compound; space group; case; experiment; functional; remark; result
IrCo3GeSi3; R3; -; -; SevenNet-l3i5 (machine-learned potential); -; "G_Hill 59.39 GPa; E_VRH 158.7 GPa; elastic constant C11 236.7 GPa; elastic constant C12 105.9 GPa; elastic constant C13 123.6 GPa; elastic constant C33 284.5 GPa"
Nb₂LiNaO₆; Cmmm, #65; -; -; MACE-MPA-0 (machine-learned potential); -; "G_Hill 91.32 GPa; E_VRH 223.2 GPa; Poisson's ratio (Voigt–Reuss–Hill average) 0.222; longitudinal sound velocity vl (polycrystalline) 7.743 km s⁻¹; aggregate shear-wave velocity VS 4.629 km s⁻¹; Debye temperature (elastic) 663.5 K"
LaBiFe2O6; R3; -; -; PET-OMat-S+D3(BJ) (machine-learned potential); -; "G_Hill 67.91 GPa; E_VRH 174.3 GPa; elastic constant C11 257.9 GPa; elastic constant C12 124.7 GPa; elastic constant C13 71.45 GPa; elastic constant C33 189.2 GPa"
Zr₂Ge₂SeS; P4mm, #99; -; -; PET-OMAD-S (machine-learned potential); -; "G_Hill 68.81 GPa; E_VRH 172.1 GPa; elastic constant C11 194.7 GPa; elastic constant C12 90.01 GPa; elastic constant C13 67.39 GPa; elastic constant C33 195.6 GPa"
GaAs; P6₃mc, #186; cell parameters taken from InAs; "unstrained GaAs (F-43m): Young's modulus = 124 GPa; unstrained GaAs (phase not stated): shear modulus = 46.6 GPa (isotropic average)"; DFT (PBEsol); doubtful; "G_Hill 28.41 GPa; E_VRH 57.68 GPa; elastic constant C11 59.68 GPa; elastic constant C12 3.52 GPa; elastic constant C13 -3.69 GPa; elastic constant C33 66.70 GPa"
Mg10TlPb; C2; -; -; PET-MAD-S 1.6 (machine-learned potential); -; "G_Hill 17.27 GPa; E_VRH 45.32 GPa; Poisson's ratio (Voigt–Reuss–Hill average) 0.312; longitudinal sound velocity vl (polycrystalline) 4.020 km s⁻¹; aggregate shear-wave velocity VS 2.103 km s⁻¹; Debye temperature (elastic) 245.6 K"
ZrNb3C2N2; P-3m1; P-3m1 order with 25% unlike pairs; -; SevenNet-l3i5 (machine-learned potential); -; "G_Hill 142.9 GPa; E_VRH 367.6 GPa; largest normal-mode wavenumber at the simulation cell's Brillouin-zone center 816.5 cm⁻¹; total-energy difference E − E(ordered P3m1) 0.681 meV per atom; Poisson's ratio (Voigt–Reuss–Hill average) 0.286; longitudinal sound velocity vl (polycrystalline) 7.927 km s⁻¹"
B3 AlSb; -; -; shear modulus = 31.9 GPa, Young's modulus = 79.4 GPa (zincblende, isotropic polycrystal average), C11 = 89.39 GPa (sphalerite, 300 K, ultrasonic wave propagation), C12 = 43.41 GPa (single crystal, 298 K), C44 = 40.8 GPa; DFT (PBE); -; "G_Hill 29.12 GPa; E_VRH 72.99 GPa; elastic constant C11 76.62 GPa; elastic constant C12 35.68 GPa; elastic constant C44 36.87 GPa"
Zn₄S₃Se; P3m1, #156; -; -; PET-MAD-S 1.6 (machine-learned potential); -; "G_Hill 32.63 GPa; E_VRH 84.93 GPa; elastic constant C11 117.5 GPa; elastic constant C12 53.39 GPa; elastic constant C13 41.03 GPa; elastic constant C33 135.8 GPa"
GaCdMn₆C₂; P4/mmm, #123; -; -; SevenNet-0 (machine-learned potential); -; "G_Hill 37.16 GPa; E_VRH 101.4 GPa; elastic constant C11 176.2 GPa; elastic constant C12 91.64 GPa; elastic constant C13 94.50 GPa; elastic constant C33 212.2 GPa"
cubic perovskite TiPbO₃; -; cell parameters taken from BaTiO₃; "unstrained TiPbO3 (P4mm): Young's modulus = 81 GPa (298 K); unstrained TiPbO3 (cubic paraelectric, Pm-3m): C11 = 234 GPa (783 K), C44 = 62 GPa (783 K)"; DFT (PBE); -; "G_Hill 81.09 GPa; E_VRH 205.2 GPa; elastic constant C11 231.9 GPa; elastic constant C12 102.9 GPa; elastic constant C44 94.49 GPa"
YAgCs₂F₆; Fm3̄m, #225; -; -; SevenNet-l3i5 (machine-learned potential); -; "G_Hill 11.41 GPa; E_VRH 31.04 GPa; elastic constant C11 52.16 GPa; elastic constant C12 29.68 GPa; elastic constant C44 11.52 GPa; Poisson's ratio (Voigt–Reuss–Hill average) 0.361"